Computed values

GGA-PBEsol predicts that monoclinic AgCrZrTe₄ in P2/m has a net magnetization of 0.4 μB per atom.
LDA predicts that LiBTe2 in P3m1 (remark: doubtful: the cell is unstable against strain in DFT) has a single-crystal elastic constant C11 of 37.41 GPa, a single-crystal elastic constant C12 of 70.41 GPa, a single-crystal elastic constant C13 of 20.82 GPa, a single-crystal elastic constant C33 of 79.26 GPa and a single-crystal elastic constant C44 of 6.05 GPa.
GGA-PBE gives AgCuS in Cmcm a lowest zone-centre optic mode frequency (negative when imaginary) of 38.90 cm⁻¹.
GGA-PBEsol predicts that monoclinic Pb₃Ge in C2/m (in the Sn₃Ge lattice) has a mean nearest-neighbour distance of 3.011 Å and a mean distance d_avg of the 6 nearest atoms from the Pb site of 3.174 Å.
LDA gives tetragonal CrN in I4/mmm (-2.4% isotropic strain within the (001) plane) a strain component in the direction normal to (001) of 0.834 %.
GGA-PBE gives beta-brass (CuZn) in Pm-3m a volume per atom of 13 A^3/atom. In experiments on it, the volume is 12.77 Å³/atom (diffraction).
r²SCAN gives AuInCr4S8 in F-43m a calculated electronic band gap of 0.2 eV.
GGA-PBE predicts that antifluorite Li₂Te in Fm3̄m ([001] axis strained uniaxially by -4.5%) (remark: without LO-TO splitting) has a highest-frequency Γ mode without LO–TO splitting of 323 cm⁻¹.
PBE+D3(BJ) gives monoclinic ordered Sn₀.₅Ge₀.₅S₂ in P2/m a unit-cell parameter a of 5.765 Å, a unit cell dimension b of 3.539 Å, a length of lattice vector c of 6.151 Å, a ρ_calc of 4.228 g/cc, a mean nearest-neighbour distance of 2.463 Å and a conventional unit-cell parameter β of 90.15 deg.
GGA-PBEsol predicts that cubic NaCsGeF₆ in F4̄3m (in the NaTlGeF₆ lattice) has a mean nearest-neighbour distance of 1.998 Å and a mean distance d_avg of the 12 nearest atoms from the Cs site of 2.937 Å.
GFN1-xTB (tight binding) gives In5PAs4 in I-4m2 (+1.5% biaxial strain in the (001) plane) a volume per atom of 28 A^3/atom.
GGA-PBEsol gives rhombohedral PbSnS₂ in R3̄m (+1.5% biaxial strain parallel to (112̄0), zero out-of-plane strain) a total energy per atom referenced to zero strain of 4.548 meV/atom and an average of the two in-plane principal stresses (tension taken as positive) of 1.976 GPa.
PET-OMat-S (machine-learned potential) gives 3R-CaSi₂ in R3̄m (+2.4% isotropic strain within the (0001) plane) a total energy per atom referenced to zero strain of 11.94 meV/atom and an average of the two in-plane principal stresses (tension taken as positive) of 3.337 GPa.
PET-MAD-S 1.6 (machine-learned potential) gives a sheet of TaAsCl (uniaxial strain ε_xx = +3.2%, x ∥ shortest lattice vector) a lowest zone-centre optic mode frequency (negative when imaginary) of 125.8 cm⁻¹.
PET-MAD-S 1.6 (machine-learned potential) gives orthorhombic TiNbO₄ in Cmmm ([100] axis strained uniaxially by -1.5%) a volume per atom of 11 A^3/atom.
BLYP gives monoclinic LuTaO₄ in P2/c a calculated minimum direct band gap of 4.259 eV.